TPSSh predicts that CaTiF6 in Fm-3m has a calculated minimum vertical band gap of 6.188 eV. r²SCAN predicts that AlGa₄BN₆ in No. 146 (under an applied pressure of 4 GPa) has a mean atomic volume of 10 A^3/atom. HSE12s predicts that Hg₄CdMg₂Se₇ in No. 160 has a calculated minimum vertical band gap of 0.677 eV. HISS+SOC predicts that WGeSi in No. 123 has a calculated band gap E_g of 0.0 eV. r²SCAN gives AlNi₂Co in No. 166 a mean atomic volume of 11 A^3/atom. LDA predicts that Ga2AlAsSb2 in P3m1 has a density of states within about 0.2 eV of the Fermi energy of 0.034 states/eV per atom. HSE06 predicts that HfSe₂ in No. 61 has a calculated band gap E_g of 1.5 eV. Measurements on HfSe2 (P-3m1) find a band gap of 1.1 eV. vdW-DF2 predicts that NbAlSrBaO₆ in No. 216 has a calculated band gap E_g of 2.8 eV. r²SCAN predicts that AlAg₂BSe₄ in No. 82 has a mean atomic volume of 22 A^3/atom. r²SCAN gives AgScSrSe₃ in No. 63 a lowest ω_opt(Γ) (< 0 if imaginary) of 39.08 cm⁻¹, an orientationally averaged electronic relative permittivity ε_r,∞ of 7.555 and a static refractive index n(0) averaged over directions of 2.749. r²SCAN+rVV10 predicts that CaB2Se4 in Cccm (on the lattice of CaB2S4) has a calculated band gap E_g of 1.3 eV. GGA-PBEsol predicts that ScZn2SbS3O3 in P1 has a formation enthalpy of -1.3 eV per atom. PET-OMat-S+D3(BJ) (machine-learned potential) gives BFCl₂ in No. 63 a lowest ω_opt(Γ) (< 0 if imaginary) of 35.47 cm⁻¹. r²SCAN+rVV10 predicts that MgNbVO2F8 in Cm (+2.4% uniaxial strain along [100]) has a strain-induced change in total energy of 1.201 meV/atom and a uniaxial normal stress (compression negative) of 1.095 GPa. r²SCAN predicts that ordered In₀.₈Ga₀.₂As₀.₈Sb₀.₂ in No. 160 has a formation enthalpy of -0.3 eV per atom. r²SCAN gives Cu₂SrO₄ in No. 88 a lattice parameter along the a axis of 5.953 Å, a c-axis lattice parameter of 9.464 Å, a crystallographic density D_x of 5.519 g cm⁻³ and a mean NN distance of 1.934 Å. r²SCAN gives TlHfS2Cl in P21/m (remark: doubtful) a reciprocal of the direction-averaged inverse hole effective mass of 1.147 m0. r²SCAN predicts that SnGe3Si6 in R3m (+2.4% biaxial strain in the (0001) plane, other dimensions held) (remark: without LO-TO splitting) has an ω_max(Γ) of 468 cm⁻¹. GGA-PBEsol predicts that Ga₂ZnRu₃ in No. 123 (remark: without LO-TO splitting) has an ω_max(Γ) of 237 cm⁻¹. GW (G0W0@PBEsol) predicts that Sr2Ta2O7 in Cmcm (+2.25% shear strain between [100] and [001]) has a calculated minimum vertical band gap of 4.658 eV. As measured, unstrained Sr2Ta2O7 (Cmcm) has a band gap of 4.6 eV. LDA gives SnHf₃Se₆Te₂ in No. 10 a density of states within about 0.4 eV of the Fermi energy of 0.214 states/eV per atom. HSE12s predicts that ordered In₁.₅Ga₀.₅NSb in No. 8 has a mean atomic volume of 22 A^3/atom. r²SCAN+SOC gives TiTa2NbC4 in Pmm2 a density of states within about 0.2 eV of the Fermi energy of 0.324 states/eV per atom. PET-OMAD-S (machine-learned potential) predicts that Si₃Ge₁₁ in No. 160 has a mean atomic volume of 22 A^3/atom.